Simulation summary

| Formula | Symmetry | System | Functional | Remark | Result | experiment |
|---|---|---|---|---|---|---|
| Y₃SiN | Cmcm, #63 | +1% (001) biaxial strain, out-of-plane dimension fixed | DFT (PBEsol) | - | density of states within about 0.2 eV of the Fermi energy 0.914 states/eV per atom; E(ε) − E(0) 2.202 meV atom⁻¹; ⟨σ_∥⟩ (tension positive) 1.945 GPa | - |
| WYP₃ | Cmcm, #63 | - | DFT (PBEsol) | - | density of states within about 0.2 eV of the Fermi energy 0.291 states/eV per atom | - |
| La₃AsS | P2₁/m, #11 | - | DFT (PBEsol) | - | density of states within about 0.2 eV of the Fermi energy 0.874 states/eV per atom | - |
| W₇Ta | P4/mmm, #123 | (100) biaxial strain, ε = -1% | LAK | - | density of states within about 0.2 eV of the Fermi energy 0.292 states/eV per atom | - |
| MgAu₃ | I4/mmm, #139 | under uniaxial strain of -1% in the [001] direction | DFT (r2SCAN) | - | density of states within about 0.2 eV of the Fermi energy 0.277 states/eV per atom; average v_F 12.46 10⁵ m/s; E(ε) − E(0) 0.299 meV atom⁻¹; axial stress under uniaxial loading (tensile positive) -0.553 GPa | - |
| Fe5Si | P-3m1 | +1% biaxial strain in the (0001) plane | v2-sregTM | - | density of states within about 0.2 eV of the Fermi energy 0.718 states/eV per atom; spin polarization near E_F -20.26 %; max. atomic spin moment m_s 2.337 Bohr magnetons | - |
| PtNiRuTa | Pmmm, #47 | - | BEEF-vdW | - | density of states within about 0.2 eV of the Fermi energy 0.818 states/eV per atom; average v_F 2.677 10⁵ m/s | - |
| SnRh | C2/m, #12 | - | DFT-LDA | - | density of states within about 0.2 eV of the Fermi energy 0.277 states/eV per atom; average v_F 4.315 10⁵ m/s | - |
| TaIrCo4 | F-43m | +0.75% biaxial strain in the (001) plane | DFT-LDA | - | density of states within about 0.2 eV of the Fermi energy 1.770 states/eV per atom; spin polarization near E_F -49.57 %; max. atomic spin moment m_s 0.901 Bohr magnetons | - |
| Cu₄Ni₃Rh | I4/mmm, #139 | - | WC | - | density of states within about 0.2 eV of the Fermi energy 1.468 states/eV per atom; spin polarization near E_F -44.41 %; max. atomic spin moment m_s 0.440 Bohr magnetons | - |
| B2 ZnYb | Pm3̄m, #221 | - | MS0 | - | density of states within about 0.2 eV of the Fermi energy 0.470 states/eV per atom; average v_F 6.922 10⁵ m/s | - |
| TaP | Cmcm | +1% biaxial strain in the (001) plane | DFT (PBEsol) | - | density of states within about 0.2 eV of the Fermi energy 0.492 states/eV per atom; average v_F 4.656 10⁵ m/s; E(ε) − E(0) 4.009 meV atom⁻¹; ⟨σ_∥⟩ (tension positive) 4.201 GPa | - |
| Ti2FeAuCo2Al2 | P-4m2 | - | DFT-LDA | not the ground state | density of states within about 0.2 eV of the Fermi energy 0.680 states/eV per atom; spin polarization near E_F -3.38 %; max. atomic spin moment m_s 0.631 Bohr magnetons | - |
| InGaZn₂ | Pmma, #51 | - | hybrid DFT (HSE06) | - | density of states within about 0.2 eV of the Fermi energy 0.310 states/eV per atom | - |
| GaWI₆ | F4̄3m, #216 | - | DFT (r2SCAN) | - | density of states within about 0.2 eV of the Fermi energy 0.929 states/eV per atom | - |
| Ga₂NbV₂ | P4/mbm, #127 | under uniaxial strain of -1.6% in the [110] direction | HSE12+SOC | - | density of states within about 0.2 eV of the Fermi energy 0.330 states/eV per atom | - |
| In₂PbO₄ | R3̄m, #166 | - | rev-vdW-DF2 | - | density of states within about 0.2 eV of the Fermi energy 0.150 states/eV per atom | - |
| Ga₃Ni₄Mg | R3̄m, #166 | - | DFT (PBEsol) | - | density of states within about 0.2 eV of the Fermi energy 0.437 states/eV per atom | - |
| MoTa₇ | P4/mmm, #123 | - | optPBE-vdW | - | density of states within about 0.2 eV of the Fermi energy 1.275 states/eV per atom | - |
| Si₅CSn₄ | R3m, #160 | (112̄0) biaxial strain, ε = +0.5% | DFT (r2SCAN) | - | density of states within about 0.2 eV of the Fermi energy 0.063 states/eV per atom; E(ε) − E(0) 0.574 meV atom⁻¹; ⟨σ_∥⟩ (tension positive) 0.811 GPa | - |
| TlAg₇ | Fm3̄m, #225 | - | DFT (PBEsol) | doubtful: the k-mesh, or the interpolation on it, may be too coarse | density of states within about 0.2 eV of the Fermi energy 0.217 states/eV per atom | - |
| HfNiCuAl | P-3m1 | - | DFT-LDA | - | density of states within about 0.2 eV of the Fermi energy 0.490 states/eV per atom | - |
| Rh₂FeHf₃ | P4/mmm, #123 | (001) biaxial strain, ε = +2.4% | MS2 | - | density of states within about 0.2 eV of the Fermi energy 0.701 states/eV per atom; spin polarization near E_F 24.31 %; max. atomic spin moment m_s 1.157 Bohr magnetons | - |
| Cr₂Te₃ (dichromium tritelluride) | R3̄, #148 | - | PBEsol+SOC | - | density of states within about 0.2 eV of the Fermi energy 0.340 states/eV per atom; max. atomic spin moment m_s 3.135 Bohr magnetons; largest single-atom μ_orb (magnitude) 0.026 Bohr magnetons | Cr2Te3 (P-31c): ordered moment 2.78 μB (for Cr, the largest of three Cr sites, by neutron scattering, on a single crystal) |
| Ir3InB | R-3m | - | DFT-LDA | - | density of states within about 0.2 eV of the Fermi energy 0.621 states/eV per atom | - |
| MoBaH₆ | R3̄m, #166 | - | EV93 | - | density of states within about 0.2 eV of the Fermi energy 0.158 states/eV per atom; spin polarization near E_F 12.98 %; max. atomic spin moment m_s 2.245 Bohr magnetons | - |
| OsNb₈ | I4/mmm, #139 | - | DFT-LDA | - | density of states within about 0.2 eV of the Fermi energy 0.982 states/eV per atom | - |
| MnCrW₂ | Fm3̄m, #225 | - | WC | - | density of states within about 0.2 eV of the Fermi energy 0.854 states/eV per atom; average v_F 3.213 10⁵ m/s | - |
| MnGe | P213 | +1% biaxial strain in the (111) plane | DFT (r2SCAN) | - | density of states within about 0.2 eV of the Fermi energy 0.519 states/eV per atom; spin polarization near E_F -14.18 %; max. atomic spin moment m_s 2.925 Bohr magnetons | unstrained MnGe (B20 cubic, P213): ordered moment 1.83 μB (for Mn, 10 K, neutron powder diffraction) |
| Ga₂Ir₃Ti₅ | P3m1, #156 | using the Ti₅Cu₃Ga₂ cell parameters | DFT (PBEsol) | - | density of states within about 0.2 eV of the Fermi energy 1.012 states/eV per atom | - |
| Pt5Al | Cmmm | - | WC | doubtful: the average over energy may be far from the value at the Fermi level itself, and can even change the other way | density of states within about 0.2 eV of the Fermi energy 0.822 states/eV per atom | - |
| GaPd₅P | P4/mmm, #123 | - | r2SCAN+rVV10 | - | density of states within about 0.2 eV of the Fermi energy 0.125 states/eV per atom | - |